compound & symmetry & system & functional & remark & result & measured \\
\hline
CIn$_2$O & P$\bar{4}$m2, #115 & - & PBEsol & - & density of states within about 0.2 eV of the Fermi level 0.100 states/eV per atom; shear modulus (Hill average) 45.71 GPa; Young's modulus (Hill average) 120.4 GPa; elastic constant C11 208.7 GPa; elastic constant C12 74.33 GPa; elastic constant C13 92.68 GPa & - \\
AgPd & I41/amd & - & HSE06 & - & density of states within about 0.2 eV of the Fermi level 0.195 states/eV per atom & - \\
ordered In0.5Al0.25Ga0.25Se & C2 & - & r2SCAN & - & lowest optical phonon at the zone centre (negative if imaginary) 10.27 cm⁻¹; mean electronic relative permittivity 7.418; long-wavelength refractive index (mean over directions) 2.724 & - \\
CdInPSe & R3m, #160 & -1.5% uniaxial strain along [0001] & PET-OMAD-S (machine-learned potential) & - & volume 26.5 Å³/atom & - \\
BaSi$_2$ (barium silicide) & P6/mmm, #191 & - & WC & doubtful: it includes the strain energy of another functional's geometry & energy relative to the P-3m1 structure 23.07 meV/atom & - \\
AlZn$_3$ & Pm$\bar{3}$m, #221 & - & LDA+SOC & - & density of states within about 0.4 eV of the Fermi level 0.276 states/eV per atom & - \\
HfSc$_2$Zn & P4/mmm, #123 & on the lattice of MgSc2Hf & PBEsol & - & resistivity times mean free path, ρλ (in the basal plane) 12.72 10⁻¹⁶ Ω m² & - \\
Ba$_2$O$_6$SnZr & I4/m, #87 & - & PET-OMAD-S (machine-learned potential) & without LO-TO splitting & highest zone-center phonon 753 cm-1 & - \\
CdGeLi$_2$S$_2$Se$_2$ & C2, #5 & - & r2SCAN & - & electron effective mass 0.23 m_e & - \\
AlCuRu & P4/nmm, #129 & - & LAK & doubtful: it includes the strain energy of another functional's geometry & formation energy -0.31 eV/atom & - \\
In$_2$O$_{11}$Si$_3$Sn & P1, #1 & - & MS1 & - & electron effective mass 0.50 m_e & - \\
BiO$_2$SSc & P4mm, #99 & - & BEEF-vdW & doubtful & hole mass (harmonic mean over directions) 0.726 m_e & - \\
D019 Fe$_3$Ga & - & -1.6% biaxial strain in the (10-10) plane & HSE06 & doubtful & volume 12.8 Å³/atom & unstrained Fe3Ga (Pm-3m): volume 12.67 Å³/atom (diffraction) \\
CdSSe$_2$TeZn$_3$ & P1, #1 & - & PBEsol & doubtful & mean electronic relative permittivity 7.735; long-wavelength refractive index (mean over directions) 2.781 & - \\
TaV$_2$W$_3$ & Amm2, #38 & - & r2SCAN & - & formation energy -0.05 eV/atom & - \\
La$_3$S$_4$Sc & Pm$\bar{3}$m, #221 & - & HSE06 & - & bulk modulus 89 GPa & - \\